| Compound | Space group | System | Theory | Remark | Result | experiment |
|---|---|---|---|---|---|---|
| ordered Si$_{0.75}$Sn$_{0.25}$ | P$\bar{4}$m2 | at a (001) biaxial strain of +1.6% | DFT (PBE) | - | lattice constant a 4.128 angstrom; lattice constant c 5.720 angstrom | - |
| TiCoNiSi6 | P3m1 | Fe substituting for Co, 1 in 4 | r2SCAN meta-GGA | - | substitution energy E$_{sub}$ 0.8 eV | - |
| CsGaSe3 | P21/c | (010) surface, 19.2 Å film | DFT (PBEsol) | - | IP 4.3 eV | - |
| TiNbGe$_4$(010) slab | Amm2 | d$_{slab}$ = 5.6 Å | DFT (PBE) | - | average nearest-neighbor distance 2.624 angstrom; separation of the film's two opposite outermost atomic planes 3.885 angstrom; shortest interatomic distance 2.551 angstrom | - |
| ordered Mo$_{0.25}$W$_{0.75}$Te$_2$ | Pm | - | PBE+D3(BJ) | - | enthalpy of formation -0.1 eV per atom | - |
| CoNi$_4$Si$_{10}$ | Immm | neutral cobalt antisite on the nickel site (site 2 of 2), 30-atom supercell | DFT (PBEsol) | - | electronic density of states near the Fermi level (within about 0.4 eV) 0.183 states/eV per atom | - |
| WHfS$_2$Te$_2$ | P$\bar{6}$m2 | neutral sulfur-site vacancy, 24-atom supercell | DFT (PBE) | - | electronic density of states near the Fermi level (within about 0.4 eV) 0.321 states/eV per atom | - |
| In2AlPAs2 | Cm | - | HSE06 hybrid DFT | doubtful: the result may owe much to the strain of another method's geometry | calculated electronic band gap 1.8 eV | - |
| CoNiGe2 | Pmc21 | (010) surface, 17.6 Å film | DFT-LDA | - | electronic density of states near the Fermi level (within about 0.2 eV) 0.384 states/eV per atom | - |
| Sn4SSe2Te | Pm | sheet, 1 layer | HSE06@PBE | - | calculated electronic band gap 1.0 eV | - |
| fluorite-type CoSi2 | Fm-3m | (111) surface, 12.3 Å film | DFT (PBEsol) | - | average nearest-neighbor distance 2.281 angstrom; separation of the film's two opposite outermost atomic planes 10.48 angstrom; shortest interatomic distance 2.268 angstrom | - |
| ordered Sn$_{0.5}$Ge$_{0.5}$Se | Pmc2$_1$ | nanosheet, 5-layer-thick film | rSCAN | doubtful | IP 5.1 eV | - |
| PbCdSSe(11$\bar{2}$0) slab | R3m | d$_{slab}$ = 4.2 Å | BLYP | - | electron affinity (EA) 3.1 eV | - |
| strontium titanium oxide | P4mm | iron dopant on a titanium site, biaxial ε$_∥$ = -0.8% on (001), 12.5% Fe | DFT (PBEsol) | - | calculated widest band gap in the vicinity of the Fermi level 0.717 eV; calculated E$_{LUMO}$ − E$_{HOMO}$ 0.000 eV | undoped SrTiO3 (perovskite, Pm-3m): band gap = 3.1 eV (indirect) |
| Cu$_2$In$_2$HfSnO$_8$ | Imm2 | - | rSCAN | - | electronic density of states near the Fermi level (within about 0.4 eV) 0.223 states/eV per atom; spin polarisation of the electronic states near the Fermi level -63.51 %; highest spin moment of any atom 0.163 μ_B | - |
| RhSn(001) slab | P2$_1$3 | d$_{slab}$ = 5.1 Å | r2SCAN meta-GGA | - | average nearest-neighbor distance 2.638 angstrom; separation of the film's two opposite outermost atomic planes 3.453 angstrom; shortest interatomic distance 2.605 angstrom | - |
| GaAlAsSb | R3m | neutral aluminum antisite on the arsenic site, 28-atom supercell | DFT (PBE) | - | average nearest-neighbor outward relaxation at the defect site 0.013 angstrom; largest displacement magnitude among host-lattice atoms 0.090 angstrom | - |
| RuRhAgAl | F$\bar{4}$3m | neutral aluminum antisite on the ruthenium site, 32-atom supercell | r2SCAN meta-GGA | - | electronic density of states near the Fermi level (within about 0.4 eV) 0.885 states/eV per atom | - |
| Pb$_3$Cd$_2$Se$_5$(010) slab | C2/m | d$_{slab}$ = 9.0 Å | PET-MAD-S 1.6 (machine-learned potential) | - | specific surface energy 0.3 J m-2 | - |
| Be$_2$BiI(11$\bar{2}$0) slab | P3m1 | d$_{slab}$ = 4.1 Å | r2SCAN meta-GGA | doubtful: the cells may differ in a second way, such as a distortion that only some of them made, so their differences needn't come from the stated change | electron affinity (EA) 2.9 eV | - |
| HfSnO4 | Cmmm | - | DFT (PBEsol) | - | calculated electronic band gap 2.3 eV | - |
| HfCo$_2$ | Fd$\bar{3}$m | neutral hafnium-site vacancy, 24-atom supercell, Hf-rich conditions | PBE+rVV10L | doubtful: it includes the strain energy of another functional's geometry | formation enthalpy 2.1 eV | - |
| ordered RuGe$_{0.5}$Si$_{0.5}$ | P2$_1$ | - | optB86b-vdW | - | calculated electronic band gap 0.2 eV | RuGe0.5Si0.5 (alloy, P213): band gap = 0.2 eV (electrical transport) |
| ordered Sn$_{0.75}$Ge$_{0.25}$S$_2$ | P2/m | nanosheet, 2-layer-thick film | r2SCAN+D3(BJ) | - | calculated lowest direct band-gap energy E$_{dir}$ 1.535 eV | - |